We ran r²SCAN on tetragonal Cu2VZrGe4 (P4mm) (on the lattice of NbVCu2Ge4) and found that its resistivity at 300 K is 28 μΩ cm. We ran r²SCAN on orthorhombic ordered Mo1.5W0.5N (Pmm2) (+2% uniaxial strain along [001], other dimensions held) (remark: without LO-TO splitting) and found that its highest zone-center phonon is 552 cm-1. We ran HSE06 on Sc2TiIr3 (P2/m) and found that its theoretical band gap is 0.0 eV. When hexagonal ordered Sn0.5Ge0.5 (P-6m2) (+0.75% uniaxial strain along [0001]) is calculated with r²SCAN, the lattice constant a is 4.311 Å, the lattice constant c is 7.192 Å, the density is 5.488 g/cm³, the mean distance to the nearest neighbour is 2.572 Å, the shortest distance from Ge to its first shell of neighbours is 2.490 Å and the longest distance from Ge to its first shell of neighbours is 2.653 Å. When TlTeS (P1) is calculated with MACE-MPA-0 (machine-learned potential) (remark: without LO-TO splitting), the highest zone-center phonon is 295 cm-1. We ran optB86b-vdW on Hf4Mo (R-3m) and found that its theoretical band gap is 0.0 eV. We ran r²SCAN on chalcopyrite MgSiN2 (I-42d) (at 20 GPa) (remark: without LO-TO splitting) and found that its highest zone-center phonon is 970 cm-1. In experiments on MgSiN2 (wurtzite-derived orthorhombic, Pna21) at ambient pressure, the highest zone-centre phonon is 1026 cm⁻¹ (powder, Raman). We ran PBEsol on ZrS2 (Pbca) (remark: without LO-TO splitting) and found that its highest zone-center phonon is 397 cm-1. In experiments on ZrS2 (P-3m1), the highest zone-centre phonon is 335 cm⁻¹ (Raman at room temperature).